{"compound": "V2IrNi2Si4", "space_group": "P3m1, No. 156", "system": "+2% uniaxial strain along [0001]", "method": "vdW-DF-C09", "net magnetic moment μ [μB/atom]": 0.16}
{"compound": "PdAuSn6", "space_group": "R-3, No. 148", "method": "HISS", "calculated band gap [eV]": 0.00}
{"compound": "AlB2N2P", "space_group": "Imm2, No. 44", "method": "MS-PBEl", "calculated band gap [eV]": 0.00}
{"compound": "CeNi2P2", "space_group": "I4/mmm, No. 139", "system": "+1.6% biaxial strain in the (100) plane", "method": "PET-OMat-S (machine-learned potential)", "V/N [Å³ per atom]": 14.9}
{"compound": "SrNi3B", "space_group": "Imma, No. 74", "method": "DFT (LDA)", "electronic density of states near the Fermi level (within about 0.2 eV) [states/eV per atom]": 0.434}
{"compound": "C5H5Cl3Zr", "space_group": "P2_1/m, No. 11", "system": "at 1.5 GPa", "method": "HSE06+D3", "V/N [Å³ per atom]": 13.9}
{"compound": "AuSnAs", "space_group": "C2", "method": "SCAN", "remark": "doubtful: it includes the strain energy of another functional's geometry", "ΔHf [eV per atom]": -0.17}
{"compound": "HfTi7O16", "space_group": "P1, No. 1", "system": "-2% uniaxial strain along [001]", "method": "DFT (r2SCAN)", "V/N [Å³ per atom]": 11.0}
{"compound": "Fe2CuAlC", "space_group": "P4/mmm", "method": "DFT (LDA)", "lowest Γ-point phonon frequency excluding acoustic modes (imaginary reported as negative) [cm⁻¹]": 97.60}
{"compound": "Fe2CoPd9", "space_group": "P4/mmm, No. 123", "method": "DFT (r2SCAN)", "net magnetic moment μ [μB/atom]": 1.02}
{"compound": "BaSr2Ti3O9", "space_group": "P-3m1, No. 164", "system": "+1.6% biaxial strain in the (0001) plane", "method": "rigid-ion Morse (force field)", "V/N [Å³ per atom]": 12.6}
{"compound": "CsCuF6", "space_group": "R-3, No. 148", "system": "+0.5% biaxial strain in the (10-10) plane", "method": "hybrid DFT (HSE06)", "calculated smallest direct gap [eV]": 2.958, "strain energy [meV per atom]": 0.054, "mean in-plane normal stress in the tension-positive convention [GPa]": 0.108}
{"compound": "LuCuMgAs2", "space_group": "P3m1, No. 156", "method": "DFT-PBEsol", "V/N [Å³ per atom]": 19.5}
{"compound": "Mg2NiCd", "space_group": "Fm-3m, No. 225", "system": "on the lattice of Mg2NiCu", "method": "DFT-PBEsol", "electronic density of states near the Fermi level (within about 0.2 eV) [states/eV per atom]": 0.345, "average band velocity magnitude at EF [10⁵ m/s]": 9.137, "elastic stiffness c11 [GPa]": 152.0, "elastic stiffness c12 [GPa]": 129.3, "elastic stiffness c44 [GPa]": 82.54, "maximum spin magnetic moment on a single atom [μB]": 0.000}
{"compound": "NiCo3Ge3Si", "space_group": "R3", "method": "PET-OMat-S (machine-learned potential)", "ΔHf [eV per atom]": -0.28}
{"compound": "rutile vanadium dioxide", "system": "spins up-down-up-down", "method": "PBEsol+SOC", "calculated band gap [eV]": 0.00, "measured": "VO2 (monoclinic, P21/c): band gap = 0.7 eV (low-temperature semiconducting phase)"}
{"compound": "Si8H19AlCl2N2", "space_group": "P2_1, No. 4", "method": "HSE06+D3", "first-shell ⟨d⟩ at the Si site [Å]": 1.606}
{"compound": "C2H16B9N", "space_group": "P2_1, No. 4", "method": "rVV10", "unit-cell edge length a [Å]": 5.502, "cell parameter along the b axis [Å]": 8.878, "unit-cell parameter c [Å]": 9.757, "ρ [g/cc]": 1.055, "mean nearest-neighbour distance [Å]": 1.191, "β (conventional cell) [°]": 90.19, "measured": "a = 5.618, b = 9.087, c = 9.844 Å (single crystal, 293 K, single-crystal X-ray diffraction, on the paper's own axes)"}
{"compound": "Ge2Hg2STe3", "space_group": "P4/mmm, No. 123", "method": "vdW-DF2", "ΔHf [eV per atom]": -0.01}
{"compound": "Pb5Mg2Se2Te5", "space_group": "R3m, No. 160", "system": "+0.5% biaxial strain in the (0001) plane", "method": "DFT (r2SCAN)", "calculated smallest direct gap [eV]": 0.911}
{"compound": "Hf2ZrTiO8", "space_group": "P-42m", "method": "DFT-PBEsol", "lowest Γ-point phonon frequency excluding acoustic modes (imaginary reported as negative) [cm⁻¹]": 102.1, "ε∞ (isotropic average)": 5.649, "long-wavelength index of refraction (isotropic average)": 2.377, "birefringence (ne − no)": 0.001}
{"compound": "AlB4N2P3", "space_group": "R3m, No. 160", "method": "rev-vdW-DF2", "ΔHf [eV per atom]": -0.27}
{"compound": "MnCO3 (manganese carbonate)", "space_group": "P2/c, No. 13", "system": "spins 120° spiral", "method": "hybrid DFT (HSE06)", "maximum spin magnetic moment on a single atom [μB]": 4.607, "energy relative to the ferromagnetically initialized state [meV per Mn atom]": -7.799, "measured": "MnCO3 (calcite, R-3c): ordered moment = 5 μB (for Mn)"}
{"compound": "WC-type zirconium monotelluride", "system": "-1.2% uniaxial strain along [11-20]", "method": "hybrid DFT (HSE06)", "calculated band gap [eV]": 0.00}
{"compound": "Ca3MgSi6", "space_group": "Pm, No. 6", "method": "hybrid DFT (HSE06)", "ΔHf [eV per atom]": -0.08}
{"compound": "In3PAsSb", "space_group": "Pm, No. 6", "system": "+1% biaxial strain in the (001) plane", "method": "DFT (r2SCAN)", "V/N [Å³ per atom]": 30.1}
{"compound": "RbMgBiCl6", "space_group": "P312, No. 149", "system": "at 4.5 GPa", "method": "HSE06+BSE", "median of the optical transition energies [eV]": 7.830}
{"compound": "CoPdAs", "space_group": "P4/nmm, No. 129", "method": "hybrid DFT (HSE06)", "calculated band gap [eV]": 0.00}
{"compound": "SrHgGeSe4", "space_group": "Ama2, No. 40", "system": "at 3 GPa", "method": "PET-OMAD-S+D3(BJ) (machine-learned potential)", "V/N [Å³ per atom]": 24.0, "measured": "SrHgGeSe4 (Ama2) at ambient pressure: volume = 27.61 Å³/atom (293 K, diffraction)"}
{"compound": "Sr2LaNbO6", "space_group": "C2/m, No. 12", "system": "on the lattice of Ba2LaNbO6", "method": "DD-r²SCANH", "calculated band gap [eV]": 5.34}
{"compound": "Cr2B (dichromium boride)", "space_group": "Fddd, No. 70", "system": "+4.5% uniaxial strain along [100], other dimensions held", "method": "DFT (r2SCAN)", "calculated band gap [eV]": 0.00, "measured": "unstrained Cr2B (Fddd): band gap = 0 eV (a metal, no gap)"}
{"compound": "Na2BaMnP2O8", "space_group": "P-3m1, No. 164", "method": "DFT (r2SCAN)", "V/N [Å³ per atom]": 12.7}